How well do first-principles methods describe C23H12OS2 (C2)?

Volume: calculated: r2SCAN+rVV10 10.11 Å³/atom | expt.: 10.74 Å³/atom (292 K, diffraction)